First-principles data

compound & space group & case & measured & method & remark & result \\
\hline
cubic CoFe$_3$N$_4$ & P$\bar{4}$3m, cubic & - & - & r²SCAN & doubtful: two programs disagree under PBEsol & refractive index at 589 nm 2.965; extinction coefficient at 589 nm 4.505; extinction coefficient at 193 nm 1.716 \\
orthorhombic AlBiSe & Pnma, orthorhombic & - & - & PBEsol & doubtful & refractive index at 589 nm 4.851; extinction coefficient at 589 nm 1.098 \\
orthorhombic CaGeHg & Pnma, orthorhombic & - & - & MS1 & doubtful & refractive index at 589 nm 4.019; extinction coefficient at 589 nm 3.873 \\
tetragonal Cu$_3$SbSn$_2$ & P4/mmm, tetragonal & - & - & TM & doubtful & refractive index at 589 nm 1.823 \\
V3B2 & P4/mbm & +0.8% biaxial strain in the (001) plane & - & r²SCAN & - & refractive index at 589 nm 3.614; refractive index at 193 nm 1.796 \\
Pb3HgTe4 & P4/mmm & at 4 GPa & - & PBEsol & doubtful & refractive index at 589 nm 4.169; extinction coefficient at 589 nm 4.905 \\
CsCl-type IrTi & - & at 12 GPa & - & r²SCAN & doubtful: two programs disagree under PBEsol & refractive index at 589 nm 3.440; extinction coefficient at 193 nm 2.900 \\
rhombohedral GeN$_2$Zn & R$\bar{3}$m, rhombohedral & - & GeN2Zn (alloy, P63mc): refractive index = 2.35 (film, at 632.8 nm, rutile prism coupling) & r²SCAN & doubtful: two programs disagree under PBEsol & refractive index at 589 nm 4.875; extinction coefficient at 193 nm 1.627 \\